Calculated properties

BiCl6Sc (#163) | r2SCAN | volume per atom 30.6 Å³ per atom
O3Ti2 (#61) | r²SCAN+U | volume per atom 10.6 Å³ per atom [observed: O3Ti2 (R-3c): volume 10.44 Å³/atom (diffraction)]
Cd2HgMgSe4 (#121) | r²SCAN+rVV10 | volume per atom 27.9 Å³ per atom
AlCs2F5HO (#12) | r²SCAN+rVV10 | volume per atom 16.6 Å³ per atom
Ac3Os (#167) | r2SCAN | volume per atom 40.5 Å³ per atom
LaN2Ti (#62) | r2SCAN | volume per atom 13.7 Å³ per atom
TcZr8 (#148) | r2SCAN | volume per atom 22.1 Å³ per atom
Cu12OTe8 (F-43m) | r2SCAN | volume per atom 21.8 Å³ per atom
AlSb (#223) | r²SCAN+rVV10 | volume per atom 36.4 Å³ per atom [observed: AlSb (F-43m): volume 28.86 Å³/atom (diffraction)]
Al9MgNi6Tb2 (#191) | r2SCAN | volume per atom 15.3 Å³ per atom
PrBiHf2O7 (Cc) | r2SCAN | volume per atom 14.4 Å³ per atom
AlHf3S6 (C2/m) | r²SCAN+rVV10 | volume per atom 19.5 Å³ per atom
NdPt2B2C (I4/mmm) | r2SCAN | volume per atom 13.2 Å³ per atom
HoSn6V6 (#191) | r2SCAN | volume per atom 18.4 Å³ per atom
Nb6Zr (#148) | r2SCAN | volume per atom 18.6 Å³ per atom
AgMgScSe3 (#160) | r2SCAN | volume per atom 23.3 Å³ per atom
BMn (#63) | r2SCAN | volume per atom 8.3 Å³ per atom [observed: BMn (Pnma): volume 8.58 Å³/atom (diffraction)]
O5V2 (#5) | r²SCAN+rVV10 | volume per atom 11.5 Å³ per atom [observed: O5V2 (Pmmn): volume 12.65 Å³/atom (diffraction)]
Ti3S4 (P63/m) | r2SCAN | volume per atom 18.9 Å³ per atom
CaN6Na2Nb3 (#12) | PBEsol | volume per atom 11.7 Å³ per atom
pilsenite (Bi4Te3) (#166) | r²SCAN+D4 | volume per atom 35.0 Å³ per atom [observed: volume 34.22 Å³/atom (diffraction)]
Hg2NbSbO6 (C2) | HSE06 | volume per atom 18.1 Å³ per atom
Ni2CrWO8 (P2) | r2SCAN | volume per atom 10.0 Å³ per atom
AlAsO2SiY2Zn (#160) | r²SCAN+rVV10 | volume per atom 17.3 Å³ per atom